Computed values

Formula  Symmetry  Case  Method  Result  measured
beryllium (Be)  P6_3/mmc  -  optB88-vdW  isotropic modulus of rigidity 155 GPa; polycrystalline Young's modulus E 327 GPa; Poisson coefficient ν in the isotropic approximation 0.0508; C11 302 GPa; C12 23.6 GPa; C13 17.0 GPa  shear modulus 147 GPa, Young's modulus 290 GPa (293 K), Poisson's ratio 0.08 (I-70-A optical grade), C11 288.8 GPa (hcp, single crystal, 298 K, adiabatic), C12 27.6 GPa (hexagonal, single crystal, 75 K), C13 14 GPa (hcp, single crystal)
tetragonal spinel lithium zinc niobate  -  -  HSE06+D3  optical permittivity ε_opt 3.93  -
corundum-type Mg4O9Ta2  -  single point on the r2SCAN geometry  PBE0  calculated bandgap 6.74 eV  -
CsCl-type thallium(I) chloride  -  -  HSE  lattice constant a 3.882 angstrom  a = 3.84 Å
zinc-blende BeS  F-43m  -  BEEF-vdW  enthalpy of formation -1.08 eV atom⁻¹  formation enthalpy -56 kcal/mol, or -1.21 eV/atom (zincblende, 298.15 K, solution calorimetry)
lithium metagermanate (Li2GeO3)  Cmc2_1  -  r²SCAN  static ε_r 6.4  static permittivity 6.36 (powder, Hakki-Coleman microwave resonator)
otavite (cadmium carbonate)  -  -  revTPSS  isotropic modulus of rigidity 32.9 GPa; polycrystalline Young's modulus E 88.7 GPa; Poisson coefficient ν in the isotropic approximation 0.347; C11 176 GPa; C12 92.1 GPa; C13 73.3 GPa  -
EuSe2  I4/mcm  -  GGA-PBE  spin contribution to the Eu magnetic moment 6.71 μ_B  -